Calculated properties

1. Y2O2Se in P-3m1, trigonal: r2SCAN meta-GGA magnetization M 0.0 Bohr magnetons per atom
2. Rh2TaGa in Fm-3m: r2SCAN meta-GGA (remark: the magnetic order is undecided) highest magnetic moment on any atom 0.24 Bohr magnetons, spontaneous magnetization 0.12 T, unsigned degree of spin polarisation at EF 10 %, FM stabilisation energy against the most favourable competing order 2 meV per magnetic atom
3. Sc-Mo compound Sc3Mo4 in R-3m, rhombohedral: r2SCAN meta-GGA density 6.74 g/cm3, energy relative to competing phases 165 meV per atom, total density of states (TDOS) at EF 1.02 per eV per atom
4. lanthanum gadolinium oxide (La2GdO3) in P-3m1, trigonal, (10-13)-oriented surface: r2SCAN meta-GGA work function φ 2.8 eV
5. MoGeAs in C2/m, monoclinic, (20-3)-oriented surface: r2SCAN meta-GGA γ_surf 1.4 J m-2
6. Bi4Sb3Te in Pm, monoclinic: DFT (PBEsol) room-temperature resistivity 27 micro-ohm cm
7. Nb-V compound Nb8V in I4/mmm, tetragonal: r2SCAN meta-GGA C* 2, CIELAB red–green component 1, b* component in CIE L*a*b* color space 1, minimum plasma frequency over polarization directions 4.11 eV, middle principal plasma frequency normalised by the highest 0.99, visible light transmittance of a film 10 nm thick 21 %
8. lanthanum yttrium vanadium oxide (LaYV2O8) in I-4m2, tetragonal, temperature: 50: Boltzmann equation in the hybrid HSE06 average κL at 50 K (HSE06, BTE) 77.03 W m⁻¹ K⁻¹, LTC in the most thermally resistive direction at 50 K from the phonon Boltzmann equation at the HSE06 level 70.80 W m⁻¹ K⁻¹, highest-to-lowest directional ratio of lattice thermal conductivity κl at 50 K obtained by solving the BTE with HSE06 1.26, mean relative phonon linewidth at 50 K (BTE, HSE06) 0.13 %, off-diagonal fraction κOD/κL at 50 K from phonon Boltzmann transport at the HSE06 level 0.01 %
9. AlGeTe3 in R-3, rhombohedral, temperature: 300: r2SCAN+rVV10 lattice thermal conductivity κL in the c direction at 300 K from the phonon BTE with the r2SCAN functional 1.14 W m⁻¹ K⁻¹
10. calcium magnesium oxide (Ca3MgO4) in Cmmm, orthorhombic: r2SCAN meta-GGA r2SCAN-BTE κl ∥ a at 300 K 7.49 W m⁻¹ K⁻¹, r2SCAN lattice thermal conductivity κL in the b direction at 300 K from the phonon Boltzmann equation 6.84 W m⁻¹ K⁻¹, lattice thermal conductivity κL in the c direction at 300 K from the phonon BTE with the r2SCAN functional 7.61 W m⁻¹ K⁻¹, phonon MFP at 50% of cumulative κL at 300 K from the Boltzmann transport equation with r2SCAN 35.7 nm, average lattice thermal conductivity κL at 300 K without isotope scattering (Boltzmann transport equation, r2SCAN) 7.37 W m⁻¹ K⁻¹, four-phonon contribution to the total scattering rate of heat-carrying phonons at 300 K (BTE, r2SCAN) 22.0 %
11. Zr-In compound Zr3In in Pm-3m, cubic: isotropic Eliashberg theory in PBEsol isotropic Eliashberg Tc 0.2 K
12. CuCdAlS3 in Cm: PBEsol, with HSE06's band energies (remark: not converged) μe (best axis, full e–ph matrix elements) 470 cm2/V·s
13. Sc4Se3S2 in C2/m, monoclinic: r2SCAN+rVV10 mean atomic volume 21 Å³ per atom
14. Sc-Fe-Co compound ScFeCo2 in Fm-3m, cubic, double counting: fixed, bands: r2scan, kelvin: 600: r2SCAN+DMFT at 600 K with a fixed double counting, paramagnetic, with an assumed rate for phonons dc resistivity ρ at T = 600 K (DMFT) 126 micro-ohm cm, DFT+DMFT thermopower S(600 K) 7.7 μV/K
15. alpha-Ga2O3 in R-3c: r2SCAN+rVV10 mean atomic volume 10 Å³ per atom; vs expt.: Ga2O3 (C2/m): volume = 10.44 Å³/atom (273 K, diffraction)
16. calcium zinc silicide (CaZnSi) in P63/mmc, hexagonal: DFT (PBEsol) smallest principal value of the phonon-limited resistivity tensor at 300 K 56.40 micro-ohm cm, ratio of the resistivity along the least conductive direction to that along the most conductive 2.05, phonon contribution to the electrical resistivity at 77 K (Ziman formula) 9.84 micro-ohm cm, relative temperature coefficient of the electron-phonon resistivity, d(ln ρ)/dT, at 300 K 0.371 % per K, electron mean free time in the Drude model at 300 K 20.9 fs, plasma frequency (PBEsol) 1.86 eV
17. Sc5HfN4 in C2/m: r2SCAN meta-GGA plasma energy ħω_p (r2SCAN) 2.70 eV, line resistivity at 8 nm linewidth and 300 K (square cross-section, r2SCAN) 30.5 micro-ohm cm, phonon contribution to the resistivity at 77 K (Ziman formula, r2SCAN meta-GGA) 2.02 micro-ohm cm, Drude mean free time of electrons at 300 K from the r2SCAN functional 19.5 fs, r2SCAN relative temperature coefficient of the electron-phonon resistivity, d(ln ρ)/dT, at 300 K 0.465 % per K, r2SCAN electrical resistivity anisotropy ratio (max/min) 3.53
18. La-Rh-Sn compound La3RhSn in Pnma, orthorhombic, (101)-oriented surface: r2SCAN meta-GGA work function φ 2.5 eV
19. delta1-LiZnPO4: r2SCAN meta-GGA LTC in the direction of easiest heat flow at 300 K from the phonon Boltzmann equation at the r2SCAN level 8.27 W m⁻¹ K⁻¹
20. tetragonal Ru2Si3 in P-4c2, tetragonal, (103)-oriented surface: r2SCAN meta-GGA (remark: may be polar) γ_surf 2.1 J m-2
21. LaHBr2 in P63/mmc, hexagonal: r2SCAN+rVV10 formation energy from the elements -1.8 eV per atom
22. Zr-Cu-Ag compound ZrCu4Ag in F-43m, cubic: r2SCAN meta-GGA density 9.04 g/cm3, energy relative to competing phases -24 meV per atom, cohesive energy Ec 4.18 eV per atom, total density of states (TDOS) at EF 0.61 per eV per atom
23. hafnium aluminum carbide (Hf4AlC2) in Cmcm, orthorhombic: r2SCAN meta-GGA smallest principal value of the phonon-limited resistivity tensor at 300 K 20.32 micro-ohm cm
24. ZrP2Se6 in R3, rhombohedral: r2SCAN+rVV10 formation energy from the elements -0.6 eV per atom